Compound, Space group, System, Functional, Remark, Result, expt.
(1 0 1) θ-Al2Cu surface, -, 5.7 Å thick film, PBE, -, work function 4.43 eV, -
(11-20) Ga2NAs surface, P3m1, 5.4 Å thick film, LDA, -, electron affinity 4.73 eV, -
CoCu2, P-3m1, "(0001) surface, 12.7 Å film", PBE, -, surface energy 1.39 J/m², -
HfZrP2I2, -, ultrathin sheet, HSE06@PBE, "doubtful: the step to a band edge, which was taken from another method's bands, may not hold here", calculated band gap 1.99 eV, -
ThCr2Si2-type BaRu2As2, I4/mmm, "(101) surface, 7.8 Å film", PBEsol, -, mean distance to the nearest neighbour 2.591 Å; distance between the film's outermost nuclei 6.661 Å; shortest distance between two atoms 2.367 Å, -
rosiaite (lead metaantimonate), -, -, PBE, -, lattice constant a 5.397 Å; lattice constant c 5.469 Å; density 6.580 g/cm³; mean distance to the nearest neighbour 2.094 Å; shortest distance between two atoms 2.031 Å, "a = 5.301, c = 5.379 Å (diffraction)"
(0 1 0) TiSnO4 surface, Cmmm, 13.3 Å thick film, HSE06, -, ionization potential 8.43 eV, -
BaPCl, Cc, "ε_biaxial = -3%, strain plane (001) in the ordered-cell basis", PBEsol, -, lattice constant a 8.905 Å; lattice constant b 4.596 Å; lattice constant c 9.327 Å, -
(10-10) L11 NiCu surface, -, 5.8 Å thick film, optB86b-vdW, doubtful: it includes the strain energy of another functional's geometry, surface energy 2.27 J/m², -
CoNiSi4, R-3m, "(11-20) surface, 3.8 Å film", rev-vdW-DF2, -, work function 4.74 eV, -
(1 1 0) ScNbGa2 surface, P4/mmm, 10.2 Å thick film, rSCAN, -, work function 3.81 eV, -
indium monotelluride, P63/mmc, "ultrathin sheet, N = 3 layers", LDA, -, ionization potential 5.02 eV, -
ordered GaAs0.5Sb0.5, P3m1, "neutral Sb_Ga center (next to 1 As and 3 Sb), pure-element reservoirs, 36-atom supercell", LDA, doubtful: it includes the strain energy of another functional's geometry, defect formation energy 1.84 eV, -
2H-tungsten disulfide, P63/mmc, "ultrathin sheet, 1 ML", revTPSS, -, electron affinity 3.85 eV, "WS2 (R3m): electron affinity = 3.62 eV (film, 1 layer, inverse photoemission with UPS)"
zinc-blende ZnSe, F-43m, "(110) surface, 15.9 Å film", PBEsol, -, mean distance to the nearest neighbour 2.414 Å; distance between the film's outermost nuclei 14.32 Å; shortest distance between two atoms 2.380 Å, -
As4SeS5, -, sheet, PBEsol, -, ionization potential 5.69 eV, -
dihafnium sulfide, P63/mmc, "neutral V_S center, periodic cell with 24 atoms", PBE, -, mean outward shift of the defect site's first shell of neighbours -0.082 Å; largest shift of a host atom 0.084 Å, -
Ta6AlSiC4, P-6m2, "As_Si center, 1 out of 4", PBE, -, lattice constant a 3.133 Å; lattice constant c 18.65 Å; mean distance from the doped site to its 6 nearest neighbours 2.683 Å; change in volume per atom 0.245 %, -
NbV3O8, P2/m, -, SevenNet-0 (machine-learned potential), -, bulk modulus 167 GPa, -
(0001) D019 Ni3Sn surface, -, 10.5 Å thick film, LDA, doubtful, density of states within about 0.2 eV of the Fermi level 0.840 states/eV per atom, -
(1 0 0) ordered In0.8Al0.2P surface, I-4, 18.5 Å thick film, PBE+D3(BJ), -, electron affinity 3.38 eV, -
Si4C, I-4m2, -, LDA, -, energy of formation 0.26 eV per atom, -
Zn4Hg4S4TeSe3, P3m1, -, HSE06, doubtful: it includes the strain energy of another functional's geometry, energy of mixing from ZnHgSSe and ZnHgSTe in the P3m1 structure 1.400 meV/atom, -
(1 1 0) ordered Mg0.5Zn0.5Te surface, Pmc21, 3.9 Å thick film, PET-OMat-S (machine-learned potential), -, surface energy 0.21 J/m², -